{"formula": "K2FeGe3Se8", "sg": "No. 4", "experiment": "volume 28.22 Å³/atom (153 K, diffraction)", "xc": "DFT-PBE", "mean atomic volume [Å^3/atom]": 30.9}
{"formula": "Pb4FeSb6S14", "sg": "P21/c", "experiment": "volume 23.81 Å³/atom (diffraction)", "xc": "r²SCAN0", "mean atomic volume [Å^3/atom]": 25.1}
{"formula": "zero-dimensional perovskite tetracesium lead hexabromide", "sg": "No. 167", "experiment": "volume 42.84 Å³/atom (diffraction)", "xc": "revPBE", "mean atomic volume [Å^3/atom]": 50.0}
{"formula": "Cs2CdSn3Se8", "sg": "No. 19", "experiment": "volume 33.44 Å³/atom (293 K, diffraction)", "xc": "HSE06+D3", "mean atomic volume [Å^3/atom]": 31.9}
{"formula": "RbSn2Br5", "sg": "No. 140", "xc": "DFT-r2SCAN", "mean atomic volume [Å^3/atom]": 33.9}
{"formula": "Ni2P", "sg": "P-62m", "experiment": "volume 11.17 Å³/atom (diffraction)", "xc": "vdW-DF-cx", "mean atomic volume [Å^3/atom]": 10.9}
{"formula": "fluorite-type LuH2", "sg": "Fm-3m", "experiment": "volume 10.62 Å³/atom (diffraction)", "xc": "MS2", "mean atomic volume [Å^3/atom]": 10.3}
{"formula": "tantalum tetrachloride (TaCl4)", "sg": "No. 12", "experiment": "volume 24.57 Å³/atom (diffraction)", "xc": "DFT-r2SCAN", "mean atomic volume [Å^3/atom]": 26.3}